Computed values

Task: estimate the r2SCAN result for BaAgP in P6_3/mmc, no. 194.
Answer: volume per atom 26 Å^3/atom
When BaAgP (P63/mmc) is measured, the volume is 25.76 Å³/atom (diffraction).

Q: What does r2SCAN give for Li3ZnMoO5 in P-1, no. 2?
A: The volume per atom is 9 Å^3/atom.